Calculated properties

O₁₂S₃Sb₂ in P2₁/c by DFT-HSE06 -> calculated least direct gap 5.66 eV, calculated band gap with spin-orbit coupling 5.47 eV, calculated least direct gap with spin-orbit coupling 5.55 eV
BaNiS₂ in P4/nmm by DFT-HSE06 -> calculated least direct gap 0.80 eV
AsBrF₃Fr in C2/m by DFT-r2SCAN -> calculated least direct gap 4.28 eV, calculated band gap with spin-orbit coupling 4.22 eV, calculated least direct gap with spin-orbit coupling 4.22 eV
Ba₂FeO₄ in Pnma by DFT-HSE06 -> calculated least direct gap 2.46 eV
AuF₂ in Cmce by DFT-HSE06 -> calculated least direct gap 2.50 eV, calculated band gap with spin-orbit coupling 2.10 eV
Bi₂Pt₄Sb₂Ti₃ in I4̄2m by DFT-HSE06 -> calculated least direct gap 1.60 eV, calculated band gap with spin-orbit coupling 0.91 eV, calculated least direct gap with spin-orbit coupling 1.50 eV
F₆FeTl₂Zn in Immm by DFT-HSE06 -> calculated least direct gap 3.20 eV, calculated band gap with spin-orbit coupling 3.04 eV
MgSr₂Te₃ in Pnma by r2SCAN+rVV10 -> calculated least direct gap 2.08 eV, calculated band gap with spin-orbit coupling 1.88 eV
Cs₃O₆PuRb₂ in C2/m by DFT-HSE06 -> calculated least direct gap 3.47 eV
Ce₂Rb₃Se₆Tl in C2/m by DFT-HSE06 -> calculated least direct gap 1.20 eV, calculated band gap with spin-orbit coupling 1.06 eV, calculated least direct gap with spin-orbit coupling 1.06 eV
N₂Sr₆Te₃ in R3̄c by DFT-HSE06 -> calculated least direct gap 2.50 eV, calculated band gap with spin-orbit coupling 2.45 eV, calculated least direct gap with spin-orbit coupling 2.45 eV
Na3Ag(NO3)4 in R32 by DFT-HSE06 -> calculated least direct gap 4.25 eV, calculated band gap with spin-orbit coupling 4.17 eV
Li₂O₆PoPt in Pnn2 by DFT-HSE06 -> calculated least direct gap 1.88 eV, calculated band gap with spin-orbit coupling 1.62 eV, calculated least direct gap with spin-orbit coupling 1.88 eV
tetragonal CdP₂ by DFT-HSE06 -> calculated least direct gap 2.30 eV, calculated band gap with spin-orbit coupling 2.13 eV [measured: band gap 2.02 eV (single crystal, 293 K)]
Cs6SI4 in R-3c by r2SCAN+rVV10 -> calculated least direct gap 2.41 eV, calculated band gap with spin-orbit coupling 2.39 eV
Cs₂F₈KPb in P2/m by DFT-HSE06 -> calculated least direct gap 4.11 eV, calculated band gap with spin-orbit coupling 4.10 eV